1. BaAl2ZrO6 (R32): DFT-PBEsol cell volume per atom 10.7 A^3/atom
2. Y3Fe2Au (P4/mmm), on the lattice of Y3Ru2Au: DFT (LDA) density of states within about 0.2 eV of the Fermi energy 1.372 states/eV per atom, spin polarization P close to the Fermi level -54.84 %, largest on-site spin moment 1.424 μB
3. Co2Pd3Ni3 (Pmmm): DFT (r2SCAN) longitudinal sound speed in the polycrystalline material 5.348 km s⁻¹, polycrystalline transverse sound velocity 2.701 km s⁻¹, θ_D from elastic constants 388.2 K
4. BeMg3TeS3 (Amm2): DFT (r2SCAN) conduction-band effective mass 0.35 m_0
5. ZrPt3Ge4 (Pm): DFT-PBEsol cell volume per atom 17.1 A^3/atom
6. PdPtLiZn (I4/mmm): hybrid DFT (HSE06) cell volume per atom 13.5 A^3/atom
7. Sc3In3SnSe8 (R-3m), at 2 GPa: DFT (r2SCAN) cell volume per atom 25.6 A^3/atom
8. Cu2SnTe3 (Imm2): hybrid DFT (HSE06) (remark: doubtful) calculated band gap E_g 0.28 eV
9. PrTiGe (P4/nmm), under biaxial strain of +2.4% in the (100) plane, other dimensions fixed: DFT-PBEsol (remark: doubtful: the cells may be in different spin or electronic states, so their differences needn't come from the stated change) density of states within about 0.2 eV of the Fermi energy 3.188 states/eV per atom, spin polarization P close to the Fermi level 63.05 %, energy difference ΔE with respect to the unstrained lattice 4.775 meV/atom
10. VO2 (vanadium dioxide) (Cmcm): PET-OMat-S (machine-learned potential) cell volume per atom 12.6 A^3/atom; vs expt.: VO2 (P21/c): volume = 9.79 Å³/atom (diffraction)
11. nickeline (NiAs) (P63/mmc), +2.25% biaxial strain in the (0001) plane, other dimensions held: CHGNet 0.3.0 (machine-learned potential) (remark: without LO-TO splitting) top zone-centre optical mode 155 1/cm
12. Ag2GeS3 (Cc), -1.5% biaxial strain parallel to (001): DFT (r2SCAN) conduction-band effective mass 0.16 m_0